We ran HSE06@PBE on ReO3-type tungsten trioxide ((110) biaxial strain, ε<sub>∥</sub> = -3%, ε<sub>⊥</sub> = 0) and found that its computed direct gap E<sub>g</sub>,dir is 3.143 eV. Experimentally, unstrained WO3 (P21/c) has a smallest direct gap of 3.5 eV (direct optical gap, photoelectrochemical).
We ran DFT (PBEsol) on rock-salt CaS [Fm-3m] and found that its computed direct gap E<sub>g</sub>,dir is 3.002 eV. When it is measured, the smallest direct gap is 5.3 eV.
When Rb<sub>4</sub>PtPdC<sub>4</sub> [P-3m1] (+3% equibiaxial strain in (0001)) is calculated with revPBE, the computed direct gap E<sub>g</sub>,dir is 1.341 eV.
We ran HSE03 on Na2CoGaO4 [C2/m] and found that its computed direct gap E<sub>g</sub>,dir is 4.145 eV.
We ran rSCAN on SrMgTi<sub>2</sub>O<sub>6</sub> [I4mm] and found that its computed direct gap E<sub>g</sub>,dir is 2.928 eV.
When Ge3Si3N8 [Pm] is calculated with DFT-LDA, the computed direct gap E<sub>g</sub>,dir is 3.364 eV.
When Ca<sub>2</sub>SbCl [P3m1] is calculated with HSE06@PBE, the computed direct gap E<sub>g</sub>,dir is 1.914 eV.
When CaMg<sub>2</sub>Sb<sub>2</sub> [P-3m1] (+1.5% equibiaxial strain in (0001)) is calculated with MS2, the computed direct gap E<sub>g</sub>,dir is 1.445 eV.
When Hf<sub>2</sub>GeSiO<sub>8</sub> [I-4m2] (cell parameters taken from Hf<sub>2</sub>SnSiO<sub>8</sub>) is calculated with HSEsol, the computed direct gap E<sub>g</sub>,dir is 6.017 eV.
We ran HSE06@PBE on GeSi<sub>7</sub>C<sub>8</sub> [P3m1] and found that its computed direct gap E<sub>g</sub>,dir is 4.315 eV.
When ZrTiO<sub>4</sub> (zirconium titanate) [P-4m2] is calculated with DFT-LDA, the computed direct gap E<sub>g</sub>,dir is 2.449 eV. Experimentally, ZrTiO4 (alloy, Pbcn) has a band gap of 3.65 eV (diffuse reflectance at room temperature).
When Zr<sub>3</sub>TiO<sub>6</sub>Se<sub>2</sub> [Pm] is calculated with HSE06 hybrid DFT, the computed direct gap E<sub>g</sub>,dir is 2.123 eV.